- PbSnSSe (P4/mmm), +1% [110] uniaxial strain: PBE energy relative to the unstrained cell 0.962 meV/atom, uniaxial stress, positive in tension 1.130 GPa
- Cs2Au2Br5Cl (Fmm2), +3% biaxial (001) strain at constant perpendicular cell length: PBE calculated band gap 1.04 eV
- ZnHfO3 (R3c): MACE-MPA-0 (machine-learned potential) (remark: doubtful; without LO-TO splitting) top optical phonon 723 cm⁻¹
- W3VGeSi7 (I4mm): PET-OMAD-S (machine-learned potential) energy of formation -0.41 eV per atom
- Pt (Fm-3m): GFN1-xTB (tight binding) volume 17.3 Å³ per atom [measured: volume = 15.08 Å³/atom (diffraction)]
- PbGeF2I2 (R-3m): LDA energy of formation -1.58 eV per atom
- BNbC2 (P3m1): r2SCAN energy of formation 0.52 eV per atom
- MoSeTe (P-6m2), (0001) biaxial strain, ε = +1.2%: rev-vdW-DF2 energy relative to the unstrained cell 3.465 meV/atom, mean in-plane stress, positive in tension 2.081 GPa
- MoNiSi (F-43m): LDA (remark: doubtful) volume 13.8 Å³ per atom
- Ba2HfRuO6 (Fm-3m): PBEsol calculated band gap 0.00 eV
- CaSrGe2O6 (P4/mmm): PBE (remark: without LO-TO splitting) top optical phonon 731 cm⁻¹
- Fe3AsO7 (R3m): PBE energy of formation -1.12 eV per atom
- NiBr2 (P-3m1): LAK largest spin moment on one atom 1.548 μB [measured: NiBr2 (R-3m): ordered moment = 2 μB (for Ni)]
- PtPdSi2 (Pmn21), -0.8% biaxial strain in the (001) plane: LDA longest distance from Pt to its first shell of neighbours 2.884 Å, strain normal to the (001) plane 0.823 %
- MnSe (R-3m), +2% biaxial strain in the (11-20) plane, other dimensions held: HSEsol largest spin moment on one atom 4.426 μB
- PbZn3Se2Te2 (R3m), same cell size and shape as PbCd3Se2Te2: PBE (remark: doubtful: the gap is so narrow that the bands may be crossed or inverted) calculated band gap 0.05 eV
- CdZnO2 (R3m), (0001) biaxial strain, ε = +1%: PBE lowest optical phonon at the zone centre (negative if imaginary) 63.55 cm⁻¹
- YSc4N5 (Immm), (001) biaxial strain, ε = +1.5%: PET-OMat-S (machine-learned potential) volume 12.5 Å³ per atom
- NbReS2Se2 (P3m1): r2SCAN density of states within about 0.2 eV of the Fermi level 0.709 states/eV per atom
- Fe3Co3Cd2C2 (P4mm): PET-OMat-S (machine-learned potential) bulk modulus 175 GPa
- LaYAl2O6 (Imm2): PBEsol energy of formation -3.44 eV per atom
- ZrS2, two-dimensional (2D) nanosheet, same cell size and shape as TaS2: PBEsol (remark: without LO-TO splitting) top optical phonon 385 cm⁻¹
- GeSi2C2Sn (Imm2), -0.5% [010] uniaxial strain: PBEsol volume 14.7 Å³ per atom
- willemite-II Si3N4 (I-43d): GFN1-xTB (tight binding) (remark: doubtful) hole mass (harmonic mean over directions) 2.416 m_e